geikielite (MgTiO3) (space group R-3) | revPBE | calculated energy gap: 3.63 eV [experiment: band gap 3.7 eV (298 K)]
ordered Ge0.25Si0.75O2(1 0 0) surface (space group Cmmm), 9.1 Å slab | HSE06@PBE | calculated energy gap: 4.83 eV
Sb2Se3, isolated sheet | PBE+D3 | calculated energy gap: 0.92 eV
hexagonal-diamond Ge(11-20) surface (space group P6_3/mmc), film thickness: 10.0 Å, termination: H | SCAN | calculated energy gap: 1.24 eV
AlBN2(11-20) surface (space group P3m1), 5.7 Å slab | HSE06 | calculated energy gap: 3.52 eV
1T-HfSe2 (space group P-3m1) | HSE03 | calculated energy gap: 0.76 eV [experiment: band gap 1.1 eV]
alpha-TiPt(1 0 0) surface, 11.6 Å slab | r2SCAN | calculated energy gap: 0.00 eV
CsGeBr2Cl (space group Cm), (010) surface, 8.0 Å film | BLYP | calculated energy gap: 3.15 eV
CdZn2S2Se(1 0 0) surface (space group I-4m2), 5.9 Å slab | PBEsol | calculated energy gap: 1.84 eV
GaAl3PAs3(0 1 0) surface (space group Cm), 10.0 Å slab | SCAN | calculated energy gap: 1.13 eV
AuGe2, (311) film, about 8 Å thick, with Al for the outermost Ge | PBEsol | calculated energy gap: 0.00 eV
GaSb-I | revPBE | calculated energy gap: 0.00 eV [experiment: band gap 0.7 eV (cubic, 300 K)]
MgCd2Zn3O6, film, in (10-10) orientation,, thickness ≈ 10 Å, indexed as {11-20} in the underlying hexagonal cell | HSE06@PBE | calculated energy gap: 2.61 eV
Al6WO12 (space group R-3) | PBEsol | calculated energy gap: 3.05 eV
zinc-blende InN | HSE06 | calculated energy gap: 0.52 eV [experiment: band gap 0.61 eV (zincblende, direct)]
In4AlP4Sb (space group I-4) | GW (G₀W₀@PBE) | calculated energy gap: 1.38 eV
B1 CaTe(1 1 0) surface, 15.6 Å slab | HSE06 | calculated energy gap: 2.13 eV [experiment: bulk CaTe (Fm-3m): optical gap 4.1 eV]
zinc-blende CdS | HSE06@PBE | calculated energy gap: 2.10 eV [experiment: band gap 2.4 eV (sphalerite)]
Ti(1 1 0) surface (space group Fm-3m), 8.6 Å slab | PW91 | calculated energy gap: 0.00 eV [experiment: bulk Ti (P63/mmc): band gap 0 eV (a metal, no gap)]
HfZrO4 (space group P21/m), (010) surface, 5.4 Å film | HSE06@PBE | calculated energy gap: 5.00 eV
TaMo (space group Cmmm), (100) surface, 9.6 Å film | r2SCAN | calculated energy gap: 0.00 eV
orthorhombic ZnSb(0 1 0) surface, 11.7 Å slab | HSE06@PBE (remark: doubtful) | calculated energy gap: 0.80 eV [experiment: bulk ZnSb (orthorhombic, Pbca): band gap 0.56 eV (0 K)]
GeCrTe3 (space group R-3), sheet, 1 layer | HSE06 | calculated energy gap: 0.99 eV [experiment: bulk GeCrTe3 (R-3): band gap 0.6 eV (indirect, approximate)]
orthorhombic MgSiN2(1 0 0) surface, 8.0 Å slab | PBE | calculated energy gap: 2.11 eV [experiment: bulk MgSiN2 (Pna21): band gap 5.6 eV (X-ray emission and absorption)]